crystal; space group; system; method; remark; result; experiment
Eu3PdNiAg; P2_1/m; -; PBE+U; -; volume 26.9 Å³ per atom; -
PdNi7Ge4Si4; Pm; +2.25% biaxial (001) strain at constant perpendicular cell length; r²SCAN; -; "density of states within about 0.4 eV of the Fermi level 0.318 states/eV per atom; energy relative to the unstrained cell 13.12 meV/atom; mean in-plane stress, positive in tension 6.759 GPa"; -
MoRu; P4/mmm; -; PBE; -; lowest optical phonon at the zone centre (negative if imaginary) 144.5 cm⁻¹; -
TiSSe; P3m1; -; LDA; doubtful: it includes the strain energy of another functional's geometry; formation energy -1.39 eV per atom; -
Ti2NbVO8; Pmmm; -; r²SCAN; -; magnetic moment 0.16 μB per atom; -
SnSi3CGe3; Cm; +1.5% biaxial (100) strain at constant perpendicular cell length; PET-OMat-S (machine-learned potential); -; "energy relative to the unstrained cell 5.492 meV/atom; mean in-plane stress, positive in tension 2.808 GPa"; -
Pb2InN; Cmcm; -; LDA; -; formation energy 0.19 eV per atom; -
sulvanite-type copper tantalum selenide; -; -; r2SCAN+D3(BJ); without LO-TO splitting; highest zone-center phonon 281 cm⁻¹; -
CsCl-type RbBr; Pm-3m; -; GW (G0W0 from PBE); -; computed smallest direct gap 6.660 eV; RbBr (rock salt, Fm-3m): band gap = 7.2 eV (mostly low-temperature values)
lead metastannate; P4mm; -; GW (G0W0 from PBE); -; computed band gap 1.91 eV; PbSnO3 (Fd-3m): band gap = 2.8 eV (powder, UV-vis diffuse reflectance)
AgMnNiF6; P42nm; -; PBE+U; -; magnetic moment 0.67 μB per atom; -
Hg2SSe; P-4m2; -; Stillinger-Weber (force field); without LO-TO splitting; highest zone-center phonon 338 cm⁻¹; -